compound; space group; case; functional; remark; result; experimental value
PdGa2; I4/mcm; -; PET-MAD-S 1.6 (machine-learned potential); -; volume 16 Å³ per atom; -
GaAgSeTe; P-6m2; -; PBE+D3(BJ); -; formation energy 0.0 eV per atom; -
PtK2H6; Fm-3m; -; RPBE; -; calculated smallest direct gap 4.284 eV; -
Ti6BSi2; P-62m; +3% equibiaxial strain in (0001), other strain components zero; r²SCAN; -; density of states within about 0.2 eV of the Fermi level 0.581 states/eV per atom; -
cubic BiBa2SbO6; -; +2.4% equibiaxial strain in (001), other strain components zero; GLLB-SC; -; hole mass (harmonic mean over directions) 0.691 m_e; -
FeB4; Pnnm; -0.8% biaxial strain in the (100) plane; GGA-PBEsol; -; "longest distance from Fe to its first shell of neighbours 2.237 Å; strain normal to the (100) plane 0.664 %"; -
NbNaN2; R-3m; -1% axial strain in the [1-100] direction; GLLB-SC; -; calculated smallest direct gap 2.566 eV; -
pyrochlore Lu2Hf2O7; Fd-3m; -; HSE06; -; calculated smallest direct gap 4.302 eV; -
Zr2HfS6; Immm; -; GGA-PBE; -; calculated band gap 0.0 eV; -
B8N7P; Cm; +1.6% axial strain in the [100] direction; RPBE; -; calculated band gap 0.8 eV; -
NbTaLi2O6; Amm2; (100) biaxial strain, ε = +3%; PET-OMAD-S (machine-learned potential); -; volume 14 Å³ per atom; -
Mo3WSe8; Pmm2; using the WMo3S8 cell parameters; rev-vdW-DF2; -; calculated band gap 0.5 eV; -
PbGeO4; Cmmm; -; SevenNet-0 (machine-learned potential); -; lowest optical phonon at the zone centre (negative if imaginary) 108.2 cm⁻¹; -
Ga2SeS; P-6m2; -; PBE+D3(BJ); -; mean electron effective mass 0.16 electron masses; -
Pb2HfSnO6; P4/mmm; -; MACE-MPA-0 (machine-learned potential); -; "shear modulus (Hill average) 79.31 GPa; Young's modulus (Hill average) 203.9 GPa; elastic constant C11 265.8 GPa; elastic constant C12 119.1 GPa; elastic constant C13 94.68 GPa; elastic constant C33 277.8 GPa"; -
ZrTiBa2O6; Fm-3m; -; MACE-MPA-0+D3(BJ) (machine-learned potential); -; bulk modulus 160 GPa; -
AlAg2Li; Fm-3m; -; PET-MAD-S 1.6 (machine-learned potential); -; bulk modulus 78 GPa; -
Ca2PI; R-3m; +1.2% axial strain in the [11-20] direction; PBE+D3(BJ); -; volume 29 Å³ per atom; unstrained Ca2PI (R-3m): volume = 29.75 Å³/atom (diffraction)
AlIn3N4; Pm; (100) biaxial strain, ε = +0.75%; GGA-PBEsol; -; volume 14 Å³ per atom; -
Si2CGe; P3m1; -3.6% uniaxial strain along [0001]; GGA-PBEsol; without LO-TO splitting; highest zone-center phonon frequency 751 cm⁻¹; -
VAgK2Se4; Fddd; -3% equibiaxial strain in (001), other strain components zero; SevenNet-0 (machine-learned potential); -; "energy relative to the unstrained cell 7.405 meV/atom; mean in-plane stress, positive in tension -1.419 GPa"; -
HgZnMgTe3; C2221; -; GGA-PBEsol; -; "hole mass (harmonic mean over directions) 0.213 m_e; energy relative to the Imm2 order -0.163 meV/atom"; -
Cd3HgS2Se2; Pmm2; -; GGA-PBEsol; -; formation energy -0.5 eV per atom; -
NbRu2PbO6; P4/mmm; -; r²SCAN; -; "density of states at the Fermi level 0.542 states/eV per atom; spin polarisation near the Fermi level -90.93 %; largest spin moment on one atom 0.862 μB"; -